Computed values

| Crystal | Symmetry | Case | Theory | Result | measured |
|---|---|---|---|---|---|
| TaAg3 | Fm-3m | - | r2SCAN+SOC | electronic DOS in a window of about ±0.2 eV centered on the Fermi energy 0.435 states/eV per atom; average Fermi velocity 4.273 10⁵ m/s | - |
| V5W3Pd4 | I4mm | I4mm order with 67% unlike pairs | PET-OMat-S (machine-learned potential) | E_rel (reference: I4mm ordering, 50% unlike pairs) -38.54 meV atom⁻¹ | - |
| rhombohedral ordered Rb1.5KLi0.5P | #166 | - | PET-OMat-S+D3(BJ) (machine-learned potential) | mean atomic volume 30.9 Å3/atom | - |
| rhombohedral Te2Se | #160 | - | DFT (LDA) | mean atomic volume 28.5 Å3/atom | - |
| trigonal SrCu2GeSb2 | #164 | +2% (0001) biaxial strain | TM | electronic DOS in a window of about ±0.2 eV centered on the Fermi energy 0.145 states/eV per atom | - |
| rock salt niobium(IV) carbide | #225 | +1.6% (110) biaxial strain | DFT (r2SCAN) | mean atomic volume 11.5 Å3/atom | unstrained NbC (Fm-3m): volume = 11.16 Å³/atom (diffraction) |
| tetragonal AuAg4 | #139 | - | EAM (force field) | elastic tensor component C44 47.11 GPa; Poisson's ratio ν_H in the Hill approximation 0.368; v_L (polycrystal) 3.514 km s⁻¹; polycrystalline shear wave velocity 1.608 km s⁻¹; elastic-constant Debye temperature T_D 210.0 K | - |
| rock salt tin antimonide | - | - | PBEsol+D3(BJ) | mean atomic volume 27.0 Å3/atom | volume = 28.79 Å³/atom (diffraction) |
| CrSCl | Pmmn | +0.5% biaxial strain in the (001) plane | rev-vdW-DF2 | distance from Cl to its farthest first-shell neighbor 2.362 angstrom; relative change in the (001) interplanar spacing -0.503 % | - |
| trigonal ScHf3C2S2 | #156 | - | MACE-MPA-0 (machine-learned potential) | bulk elastic modulus 162 GPa | - |
| hexagonal Ti6CoGa2 | #189 | - | r2SCAN+rVV10 | mean atomic volume 15.7 Å3/atom | - |
| cubic PtFe15 | #221 | - | DFT-PBEsol | formation energy from the elements 0.00 eV atom⁻¹ | - |
| TiRhCu2 | I4/mmm | -3% uniaxial strain along [100] | DFT-PBEsol | electronic DOS in a window of about ±0.2 eV centered on the Fermi energy 0.403 states/eV per atom; average Fermi velocity 3.880 10⁵ m/s; E(ε) − E(0) 4.333 meV atom⁻¹; applied uniaxial stress (σ > 0 for tension) -3.444 GPa | - |
| orthorhombic Mn3B4 | #71 | (100) biaxial strain, ε_∥ = -2.4%, ε_⊥ = 0 | PBEsol+DMFT | largest screened d-shell local moment in the paramagnetic phase 1.029 Bohr magnetons; largest instantaneous d-shell magnetic moment 2.098 Bohr magnetons; mass enhancement factor 2.604 | - |
| Ga4NAs2P | R3m | - | DFT (r2SCAN) | electronic DOS in a window of about ±0.2 eV centered on the Fermi energy 0.054 states/eV per atom | - |
| monoclinic IrSi2 | #12 | - | DFT (r2SCAN) | ρ_calc 9.273 g/cm3; mean nearest-neighbor separation 2.393 angstrom; unit cell dimension a 8.208 angstrom; unit-cell parameter b 3.498 angstrom; c-axis lattice parameter 7.164 angstrom; lattice angle β of the conventional cell 120.1 deg | - |